Computed values

* Co8BN [P-42m, tetragonal]: GGA-PBEsol volume 10.2 Å³/atom
* Hf6BSnSi [P-6, hexagonal]: PET-OMat-S (machine-learned potential) lowest optical phonon at the zone centre (negative if imaginary) 86.04 cm⁻¹
* VZrN2 [P-3m1, trigonal], -3% (0001) biaxial strain: r²SCAN density of states within about 0.2 eV of the Fermi level 0.588 states/eV per atom, mean Fermi velocity 3.664 10⁵ m/s
* Cu3Co2Ni [P-3m1]: GGA-PBEsol energy of formation 0.22 eV/atom
* Hg2SSe [R-3m, rhombohedral]: GGA-PBE (remark: doubtful) energy of formation -0.05 eV/atom
* Co2Cu [P4/mmm]: GGA-PBE energy of formation 0.76 eV/atom
* rock salt AgCl [Fm-3m, cubic], +1.5% uniaxial strain parallel to [110]: HSE06@PBE calculated smallest direct gap 4.658 eV; vs measured: unstrained AgCl (Fm-3m): smallest direct gap = 5.1 eV (roughly, at an unstated temperature, from the absorption edge)
* tetragonal MgF2, at p = 5 GPa: r²SCAN volume 10.3 Å³/atom; vs measured: MgF2 (P42/mnm) at ambient pressure: volume = 10.73 Å³/atom (diffraction)
* BAlAsSb [R3m]: HSE06+D3(BJ) calculated band gap 1.29 eV
* Al2TlCAs [P4mm, tetragonal], +1% (001) biaxial strain: revTPSS energy relative to the unstrained cell 1.512 meV/atom, mean in-plane stress, positive in tension 1.199 GPa
* Mg4SnSiO8 [F-43m]: LAK calculated band gap 3.95 eV
* Ga5P2As2Sb [Imm2, orthorhombic]: GGA-PBEsol (remark: without LO-TO splitting) top optical phonon 346 cm-1
* W3MoSe6Te2, 2D sheet: r²SCAN (remark: doubtful) ionization energy 4.94 eV
* WO3 [P4/nmm, tetragonal]: GGA-PBE (remark: doubtful) mean electron mass 0.25 m_e; vs measured: WO3 (P21/c): electron mass = 0.9 m_e (298 K, approximate value)
* BiSbTe2 [P3m1, trigonal], -1.2% uniaxial strain parallel to [1-100]: LDA volume 32.6 Å³/atom
* 4H-ZnS: B3LYP calculated smallest direct gap 3.732 eV; vs measured: band gap = 3.85 eV (4H)
* SnZrCa2O6 [Pmm2, orthorhombic]: rigid-ion Morse (force field) bulk modulus 150 GPa
* fluorite-type SrCl2 [Fm-3m], +1% biaxial strain in the (001) plane: GW (G0W0@PBE) calculated smallest direct gap 7.881 eV; vs measured: unstrained SrCl2 (Fm-3m): band gap = 7.5 eV
* CrSi2 [P6_422, hexagonal]: PET-OMat-S+D3(BJ) (machine-learned potential) lowest optical phonon at the zone centre (negative if imaginary) 217.8 cm⁻¹
* PtSnS4 [P2/m, monoclinic], -1% (001) biaxial strain: GW (G0W0@PBE) calculated band gap 1.46 eV
* WSb [P-6m2, hexagonal], at p = 10 GPa: MACE-MPA-0 (machine-learned potential) volume 18.0 Å³/atom
* CdZnTe2 [P-4m2], -2.4% biaxial strain in the (110) plane: GGA-PBEsol strain normal to the (110) plane 2.950 %
* AlYO3 [P3m1, trigonal]: GGA-PBEsol volume 11.9 Å³/atom; vs measured: AlYO3 (P63/mmc): volume = 12.34 Å³/atom (diffraction)
* scheelite-type YAsO4: GGA-PBEsol elastic constant C13 98.38 GPa, elastic constant C33 225.0 GPa, elastic constant C44 67.46 GPa, Poisson's ratio (Hill average) 0.298, longitudinal speed of sound in a polycrystal 6.828 km/s, transverse speed of sound in a polycrystal 3.665 km/s
* La2O3 [P6/mmm, hexagonal]: GGA-PBEsol volume 22.3 Å³/atom; vs measured: La2O3 (Ia-3): volume = 18.62 Å³/atom (diffraction)
* Sn5PbBa4O15 [P4/mmm, tetragonal]: LAK calculated smallest direct gap 2.737 eV
* HfPbLi2Se4 [Pmm2, orthorhombic], at p = 3 GPa: GGA-PBEsol longest distance from Se to its first shell of neighbours 2.819 Å, change in volume -7.125 %
* NbTaNa2O6 [Amm2, orthorhombic]: HSE06@PBE calculated smallest direct gap 5.811 eV
* TiMoS2Se2 [P3m1]: rev-vdW-DF2 density of states within about 0.2 eV of the Fermi level 0.330 states/eV per atom
* WSSe, sheet: r2SCAN+SOC calculated smallest direct gap 1.540 eV
* AlCuAg2 [P4/mmm, tetragonal], at p = 4 GPa: MACE-MPA-0 (machine-learned potential) volume 15.0 Å³/atom
* HfPdSiP [P4/nmm]: PET-OMAD-S (machine-learned potential) lowest optical phonon at the zone centre (negative if imaginary) -58.62 cm⁻¹